Simulation summary

| compound | symmetry | system | theory | remark | result | measured |
|---|---|---|---|---|---|---|
| Si₄SSe₇ | C2 | - | TPSS | - | harmonic mean of the directional hole effective masses 1.042 mₑ | - |
| CuAl₅Ru | P6̄m2 | - | PBE | - | DOS within ~0.4 eV of E_F 0.440 states/eV per atom | - |
| Co₉NbTaTi | P4mm | -1.6% biaxial strain in the (100) plane | PBE | - | calculated bandgap energy 0.00 eV | - |
| AlGa₇N₈ | P3m1 | +1% biaxial strain in the (0001) plane | PBEsol | - | (0001) out-of-plane strain -0.483 % | - |
| SnSi₅Ge₆ | Pmm2 | +1.5% uniaxial strain along [010], other dimensions held | LDA | doubtful: the gap is so narrow that the bands may be crossed or inverted | calculated minimum direct band gap 0.175 eV | - |
| Nb4CN3 | Cmmm | on the lattice of Hf4CN3 | PBEsol | - | average nearest-neighbor distance ⟨d_NN⟩ 2.228 Å; mean bond length between the Nb site and its 6 nearest neighbours 2.269 Å | - |
| VTiSi₂ | Pmm2 | +2.4% biaxial strain in the (010) plane, other dimensions held | PBE | - | DOS within ~0.4 eV of E_F 0.742 states/eV per atom; total energy per atom referenced to zero strain 13.31 meV/atom; average in-plane stress (tensile positive) 6.291 GPa | - |
| SnGeSb₂Te₅ | Cm | +1% uniaxial strain along [001] | r2SCAN | - | cell volume per atom 33.3 Å3/atom | - |
| Sn₃Ni₃Ti₂Hf | Imm2 | -0.8% uniaxial strain along [001] | PBE | - | harmonic mean of the directional hole effective masses 0.812 mₑ; total energy per atom referenced to zero strain 0.735 meV/atom; tension-positive uniaxial stress -1.544 GPa | - |
| SnGeSi₂O₈ | Immm | - | MACE-MPA-0 (machine-learned potential) | without LO-TO splitting | maximum zone-center phonon frequency (no LO-TO splitting) 874 1/cm | - |
| Be₄Se₃S | P4̄3m | -2% biaxial strain in the (111) plane | PBE | - | cell volume per atom 16.1 Å3/atom | - |
| AlTaB₄ | Pmmm | - | PBE | - | minimum optical phonon frequency ω_min at the Γ point (imaginary modes negative) 161.8 1/cm | - |
| YbSi | Cmcm | +1% biaxial strain in the (100) plane | PBE | - | average in-plane stress (tensile positive) 1.117 GPa | - |
| AlGaSc₂Se₆ | Cm | - | LDA | - | E_form -1.14 eV per atom | - |
| RuTi₂SeS₂ | C2 | - | PET-OMat-S (machine-learned potential) | - | frequency of the highest optical mode at Γ in the computed cell 344.0 1/cm | - |
| Al₂Ga₂Sr | Imm2 | - | r2SCAN | doubtful: it includes the strain energy of another functional's geometry | E_form -0.37 eV per atom | - |
| Mo₃W₄ | Fmm2 | +2% uniaxial strain along [010], other dimensions held | PET-MAD-S 1.6 (machine-learned potential) | - | total energy per atom referenced to zero strain 7.033 meV/atom; tension-positive uniaxial stress 7.023 GPa | - |
| Sn₂CGe | Pmm2 | at 4.5 GPa | LDA | - | DOS within ~0.2 eV of E_F 0.263 states/eV per atom; avg. Fermi velocity v_F 8.427 10⁵ m/s | - |
| WTaAs₂ | Pmm2 | -3.6% biaxial strain in the (100) plane | r2SCAN+SOC | - | DOS within ~0.2 eV of E_F 0.365 states/eV per atom; avg. Fermi velocity v_F 4.286 10⁵ m/s | - |
| Pb₈Se₇Te | C2/m | +2% biaxial strain in the (100) plane | GFN1-xTB (tight binding) | - | total energy per atom referenced to zero strain 5.173 meV/atom; average in-plane stress (tensile positive) 1.623 GPa | - |
| SrH₂GeO₄ | I4̄2d | - | HSE06@PBE | - | calculated minimum direct band gap 6.211 eV | - |
| B2 FeCo | - | - | PBEsol | - | avg. Fermi velocity v_F 4.009 10⁵ m/s; spin polarization near the Fermi level -55.24 %; maximum site-projected spin moment 2.766 μ_B; relative total energy (P2/c phase taken as zero) -58.59 meV/atom | ordered moment = 2.9 μB (for Fe, ordered alloy, neutron diffraction and magnetometer) |
| Nb₃Ca₂NaO₁₀ | P4/mmm | - | MACE-MPA-0 (machine-learned potential) | - | E_form -2.78 eV per atom | - |
| TiLi₄CO₆ | C2 | - | LDA | - | calculated bandgap energy 4.09 eV | - |
| MoNbS₄ | - | 2D sheet | PW91 | - | DOS within ~0.2 eV of E_F 0.492 states/eV per atom | - |
| CuPt-ordered GaInAs₂ | R3m | +1.2% biaxial strain in the (0001) plane | PBEsol | - | minimum optical phonon frequency ω_min at the Γ point (imaginary modes negative) 47.62 1/cm | - |
| CdNiCs₆O₂ | P6̄m2 | - | r2SCAN | doubtful: it includes the strain energy of another functional's geometry | E_form -0.44 eV per atom | - |
| B2 rhodium aluminide | - | - | PBEsol | - | E_form -1.09 eV per atom | formation enthalpy = -212.7 kJ/mol (powder, direct synthesis calorimetry) |
| GeSb₂Te₄ (GST-124) | R3̄m | -0.5% biaxial strain in the (0001) plane | MACE-MPA-0 (machine-learned potential) | - | total energy per atom referenced to zero strain 0.197 meV/atom; average in-plane stress (tensile positive) -0.209 GPa | - |
| Zr₂SnCaO₆ | Pmm2 | on the lattice of SrSnZr2O6 | HSE06@PBE | - | calculated minimum direct band gap 4.038 eV | - |
| InAg | P3m1 | +2.4% biaxial strain in the (0001) plane | MACE-MPA-0 (machine-learned potential) | - | total energy per atom referenced to zero strain 3.670 meV/atom; average in-plane stress (tensile positive) 1.056 GPa | - |
| Ga₆P₃As₂Sb | Cm | +1% biaxial strain in the (010) plane | MACE-MPA-0+D3(BJ) (machine-learned potential) | - | cell volume per atom 22.6 Å3/atom | - |